Computed values

We ran PBE+D3(BJ) on Zn4S3O (space group P3m1) (-2% biaxial strain in the (0001) plane) and found that its volume is 17.4 Å³ per atom.
When TaMo3S8 (space group Imm2) (+3% biaxial strain in the (010) plane) is calculated with rev-vdW-DF2, the volume is 19.0 Å³ per atom.
When CdMn₃Se₄ (space group No. 156) (+2.4% biaxial strain in the (0001) plane) is calculated with GGA-PBE, the volume is 27.5 Å³ per atom.
When C16 Al₂Cu is calculated with DFT-LDA, the volume is 14.1 Å³ per atom. In the lab, Al2Cu (I4/mcm) shows a volume of 14.96 Å³/atom (diffraction).
When anatase titanium dioxide is calculated with PET-OMAD-S (machine-learned potential), the volume is 11.3 Å³ per atom. When it is measured, the volume is 11.17 Å³/atom (diffraction).
We ran EAM (force field) on CoNi₄Cu₅ (space group No. 187) and found that its volume is 11.5 Å³ per atom.
When cubic niobium carbide is calculated with PET-OMat-S (machine-learned potential), the volume is 11.4 Å³ per atom. Measurements on it find a volume of 11.16 Å³/atom (diffraction).
When Hf₂AuCuSi₄ (space group No. 115) (-0.8% biaxial strain in the (110) plane) is calculated with GGA-PBEsol, the volume is 15.4 Å³ per atom.